Calculated properties

GGA-PBEsol predicts that ScTiSi in #129 has a V/N of 17.6 Å³ per atom.
PET-OMAD-S (machine-learned potential) gives CdSiP$_{2}$ chalcopyrite (uniaxially strained by +1.5% along [100], zero transverse strain) a lowest Γ-point phonon frequency excluding acoustic modes (imaginary reported as negative) of 64.12 cm⁻¹.
HSE gives In2S3 in R-3c (-1% biaxial strain in the (11-20) plane) an a-axis lattice constant of 6.554 Å, a lattice parameter c of 17.49 Å, a crystallographic density D$_{x}$ of 4.940 g/cc, a mean NN distance of 2.546 Å, a minimum first-shell coordination distance d$_{min}$ of S of 2.542 Å and a maximum distance from S to its first-shell neighbors of 2.718 Å. Experimentally, unstrained In2S3 (I41/amd) has a density of 4.63 g/cm³. Experimentally, unstrained In2S3 (R-3c) has a = 6.561, c = 17.57 Å (diffraction).
r²SCAN gives HgAlGaSe$_{2}$ in #12 a V/N of 27.9 Å³ per atom.
PBEsol+DMFT predicts that RuPt in #59 has a largest paramagnetic-state d-shell local moment at long times of 0.114 μB, a largest instantaneous d-shell magnetic moment of 1.601 μB and a quasi-particle mass in units of the bare band mass of 1.134.
HSE gives Hf4PdZn in Cmmm a V/N of 19.8 Å³ per atom.
HISS gives AgCuCl6 in R-3 (remark: without LO-TO splitting) a highest phonon wavenumber at q = 0 (without LO–TO splitting) of 306 cm⁻¹.
GGA-PBEsol gives Ba3Y4O9 in R-3 an E$_{f}$ of -3.27 eV/atom.
GGA-PBEsol gives BaCu$_{2}$TiTe$_{3}$Se in #1 (remark: doubtful) a mean high-frequency relative permittivity of 11.43 and a n$_{avg}$ (long-wavelength limit, mean over directions) of 3.381.
r²SCAN predicts that CdGaSbTe in R3m has a theoretical minimum direct energy gap of 0.241 eV.
GGA-PBEsol predicts that SrSn$_{2}$Te$_{3}$ in #164 has an E$_{f}$ of -0.73 eV/atom.
HSE predicts that Ir2Rh2Cu in Cm has a lowest Γ-point phonon frequency excluding acoustic modes (imaginary reported as negative) of 149.0 cm⁻¹.
r²SCAN predicts that NiAu2Zn in Fm-3m has an E$_{f}$ of -0.09 eV/atom.
AM05 predicts that Li2CdSnSe4 in I-42m (remark: doubtful: it includes the strain energy of another functional's geometry) has an E$_{f}$ of -0.76 eV/atom.
vdW-DF-cx predicts that Cd$_{3}$SeTe$_{2}$ in #156 has a V/N of 32.8 Å³ per atom.
SOGGA predicts that ordered AuMg$_{0.5}$Zn$_{0.5}$ in #123 (remark: without LO-TO splitting) has a highest phonon wavenumber at q = 0 (without LO–TO splitting) of 261 cm⁻¹.
r²SCAN gives In$_{4}$Ga$_{2}$NPSb$_{4}$ in #25 (remark: doubtful: the cell and its end members may not have kept one structure) a formation energy referenced to the Pmm2 phases of In$_{6}$NPSb$_{4}$ and Ga$_{6}$NPSb$_{4}$ of 57.12 meV per atom.
HSE predicts that Ca$_{3}$La$_{3}$AlGa$_{2}$Si$_{3}$ in #5 has a V/N of 26.3 Å³ per atom.
HSE gives CdLa3O in Pm-3m (+2% uniaxial strain along [110], other dimensions held) a strain energy of 3.709 meV per atom and an applied uniaxial stress (σ > 0 for tension) of 2.218 GPa.
r²SCAN gives AgCuZnSiTeSe$_{3}$ in #1 a harmonic average of the effective mass of holes over crystal directions of 0.336 mₑ, an ω$_{max}$(Γ) of the simulation cell of 376.1 cm⁻¹ and a formation energy referenced to the I-4 phases of AgCuZnSiSe$_{4}$ and AgCuZnSiTe$_{4}$ of 11.44 meV per atom.
GGA-PBEsol gives B$_{3}$GaN$_{4}$ in #156 a transverse acoustic velocity v$_{T}$ in polycrystalline form of 7.121 km/s and a Debye temperature derived from elastic moduli of 1215 K.
GGA-PBEsol gives zinc-blende InBi a V/N of 38.0 Å³ per atom. Experiment gives InBi (P4/nmm) a volume of 29.88 Å³/atom (diffraction).
r²SCAN predicts that PdNb$_{2}$S$_{4}$Se$_{2}$ in #12 (remark: doubtful: it includes the strain energy of another functional's geometry) has an E$_{f}$ of -0.93 eV/atom.
r²SCAN predicts that Ba$_{2}$TaSnO$_{6}$ in #123 (uniaxial [110] strain of -0.75%) has a V/N of 14.5 Å³ per atom.
r²SCAN predicts that MoNi$_{2}$Al in #194 has an electronic DOS in a window of about ±0.2 eV centered on the Fermi energy of 0.874 states/eV per atom.
r²SCAN predicts that CsRb3K2As2 in P3m1 (+2% uniaxial strain along [0001], other dimensions held) has a lowest Γ-point phonon frequency excluding acoustic modes (imaginary reported as negative) of 37.39 cm⁻¹.
LAK gives LaAgGa$_{2}$ in #166 a theoretical E$_{gap}$ of 0.00 eV.
PET-OMAD-S (machine-learned potential) predicts that ordered Ga$_{0.5}$Al$_{1.5}$NAs in #35 has a V/N of 15.9 Å³ per atom.
BEEF-vdW gives W2S in P4/nmm a lowest Γ-point phonon frequency excluding acoustic modes (imaginary reported as negative) of 65.26 cm⁻¹.
GGA-PBEsol gives rock-salt AlN (-3% biaxial strain parallel to (110)) a lowest Γ-point phonon frequency excluding acoustic modes (imaginary reported as negative) of 493.4 cm⁻¹, a mean high-frequency relative permittivity of 5.011, a mean κ$_{lat}$ (T = 300 K) of 122.0 W/(m K), an orientation-averaged phonon thermal conductivity at room temperature for isotopically pure material of 122.2 W/(m K) and a n$_{avg}$ (long-wavelength limit, mean over directions) of 2.239. When unstrained AlN (P63mc) is measured, the electronic permittivity is 4.6, the thermal conductivity is 285 W/(m K) (295 K) and the refractive index is 2.1.
MS-B86bl gives α-NaAlO$_{2}$ an E$_{f}$ of -2.46 eV/atom. In the lab, NaAlO2 (Pna21) shows a formation enthalpy of -273 kcal/mol (298 K).
HSE predicts that HfTi2VN4 in P3m1 has an electronic DOS in a window of about ±0.2 eV centered on the Fermi energy of 0.329 states/eV per atom.